Computed values

rammelsbergite (NiAs2) (space group Pnnm)
functional: PET-OMAD-S (machine-learned potential)
cell volume per atom: 16.1 Å3/atom
experiment: volume 16.29 Å³/atom (diffraction)

rutile SnO2 (space group P42/mnm), -4.5% uniaxial strain along [110], other dimensions held
functional: HSE06
calculated lowest direct bandgap: 3.309 eV
experiment: SnO2 (P42/mnm): band gap 3.6 eV (n-type)

HfZrCSb (space group P63mc)
functional: HSE06
ΔEf: -0.90 eV atom⁻¹

Be2Cd3S3Se2 (space group R3m)
functional: r2SCAN
calculated density: 4.593 g/cm^3
mean nearest-neighbor separation: 2.349 Å
unit-cell parameter a: 3.907 Å
length of lattice vector c: 49.99 Å
average nearest-neighbor distance at the 4-coordinate Be site: 2.285 Å